At the DFT (LDA) level, CaMgFe$_{4}$O$_{6}$ (C2/m) (remark: doubtful: it includes the strain energy of another functional's geometry) shows an E$_{f}$ of -1.7 eV per atom. At the WC level, Ag3Ga (Pm-3m) shows an E$_{f}$ of 0.0 eV per atom. At the BLYP level, LaAuZnAl$_{2}$ (I-4m2) shows an E$_{f}$ of -0.6 eV per atom. According to hybrid DFT (HSE06), LaYInAl (F-43m) has an E$_{f}$ of -0.5 eV per atom. At the DFT (r2SCAN) level, MgZn$_{3}$SeTe$_{2}$S (Pm) shows an E$_{f}$ of -0.8 eV per atom. At the optB88-vdW level, Ti2CuAg3 (P-6m2) shows an E$_{f}$ of 0.1 eV per atom. At the DFT (r2SCAN) level, W$_{2}$Mo$_{2}$Ru$_{3}$Pt (Cmm2) shows an E$_{f}$ of 0.0 eV per atom. At the optB86b-vdW level, BaNiRhGe2 (I-4m2) shows an E$_{f}$ of -0.6 eV per atom. According to MACE-MPA-0+D3(BJ) (machine-learned potential), CsRbPtH$_{2}$ (R3m) has an E$_{f}$ of -0.3 eV per atom. At the hybrid DFT (HSE06) level, YTa2Ru3 (P4/mmm) shows an E$_{f}$ of -0.6 eV per atom. According to DFT (r2SCAN), LaY2NC2 (P-3m1) has an E$_{f}$ of -0.5 eV per atom. According to DFT (LDA), RuRh$_{2}$Ag (P3m1) (remark: doubtful: it includes the strain energy of another functional's geometry) has an E$_{f}$ of 0.2 eV per atom. At the DFT (PBEsol) level, In$_{4}$AlAs$_{5}$ (I-4) shows an E$_{f}$ of -0.2 eV per atom. Experiment gives Ni2CuAl (alloy, Pm-3m) a formation enthalpy of -0.4032 eV/atom (high-temperature direct reaction calorimetry). At the SOGGA11 level, Ni$_{2}$CuAl (P4/mmm) shows an E$_{f}$ of -0.4 eV per atom. According to DFT (PBEsol), La$_{2}$PdGa (P4/mmm) has an E$_{f}$ of -0.6 eV per atom. According to SevenNet-0+D3(BJ) (machine-learned potential), baddeleyite-type TaNO has an E$_{f}$ of -2.0 eV per atom.